## ScTc$_2$SiC (Cmcm), (131) face
r²SCAN results
surface energy γ: 2.16 J/m2

## CuB3S4 (C2/m), (001) surface
r²SCAN results
surface energy γ: 0.49 J/m2

## BaZnI$_4$ (P2$_1$/c)
HSE results
calculated energy gap: 4.02 eV

## Cu2Au (Cmmm)
r²SCAN results
net spin moment: 0.00 μ_B/atom

## Ni$_2$GaO$_4$ (Pmma), (010) face
r²SCAN results
surface energy γ: 1.54 J/m2

## Rh2Si (Pnma)
r²SCAN results
electrical resistivity of a square nanowire 8 nm wide at 300 K (r2SCAN, with any SOC correction): 54.1 μΩ cm
electron Drude lifetime τ$_D$ at T = 300 K from r2SCAN, with spin–orbit correction if any: 9.3 fs
electrical resistivity due to phonon scattering at 77 K in the Ziman approximation, using r2SCAN with any correction for spin-orbit interaction: 8.01 μΩ cm
r2SCAN plasma energy including any spin-orbit correction: 3.13 eV
(1/ρ)(dρ/dT) of the phonon-limited resistivity at 300 K in r2SCAN with any SOC correction: 0.368 % per K
resistivity along the most resistive direction divided by that along the least resistive (r²SCAN, any spin-orbit correction included): 1.50

## Ag$_3$B$_5$O$_9$ (P2$_1$2$_1$2$_1$), temperature: 300
r²SCAN results
largest eigenvalue of κ$_{lat}$ (r2SCAN, phonon BTE, T = 300 K): 1.38 W m-1 K-1
isotopically pure average lattice thermal conductivity at 300 K (r2SCAN, BTE): 1.16 W m-1 K-1
r2SCAN BTE 4ph share of heat-carrying phonon scattering at T = 300 K: 10.6 %
phonon mean-free-path at a normalised accumulated thermal conductivity of 0.5 at 300 K (Peierls–Boltzmann equation, r²SCAN): 1.1 nm
lattice thermal conductivity along the a axis at 300 K from the Boltzmann transport equation with r2SCAN: 1.38 W m-1 K-1
BTE-calculated b-direction phonon thermal conductivity κ$_{ph}$ at 300 K in r2SCAN: 0.78 W m-1 K-1

## BeGaAlO$_4$ (Pnma)
r²SCAN results
theoretical density: 4.70 g/cm³
energy relative to competing phases: -11 meV/atom
atomization energy per atom: 5.88 eV per atom

## BaLa$_2$Te$_4$ (Fd$\bar{3}$m)
HSE results
calculated energy gap: 2.40 eV

## Cs$_2$Au$_3$Br (P$\bar{3}$m1), (10$\bar{1}$3) face
r2SCAN+rVV10 results
remark: perhaps lowered by a distortion
surface energy γ: 0.43 J/m2

## AlN (Fm$\bar{3}$m)
r²SCAN results
remark: without LO-TO splitting
maximum zone-center phonon frequency (no LO-TO splitting): 466 1/cm
experiment: AlN (F-43m): highest zone-centre phonon = 646 cm⁻¹ (film, infrared spectroscopic ellipsometry)

## TiGa$_3$ (I4/mmm)
r²SCAN results
theoretical density: 6.95 g/cm³
energy relative to competing phases: 5 meV/atom
atomization energy per atom: 3.69 eV per atom
N(E$_F$): 0.27 per eV per atom

## Li$_2$Zr$_3$N$_4$ (R$\bar{3}$m)
r²SCAN results
theoretical density: 5.77 g/cm³
energy relative to competing phases: 14 meV/atom
atomization energy per atom: 5.95 eV per atom
N(E$_F$): 0.23 per eV per atom

## Tl$_5$V$_3$O$_{12}$ (Ia$\bar{3}$d)
r2SCAN+U results
net spin moment: 0.00 μ_B/atom

## ScGaN2 (Pna21)
r²SCAN results
theoretical density: 4.64 g/cm³
energy relative to competing phases: 188 meV/atom
atomization energy per atom: 5.34 eV per atom

## YZr$_2$Pt$_2$AuSb$_4$ (I$\bar{4}$2d)
r²SCAN results
bulk modulus B: 116 GPa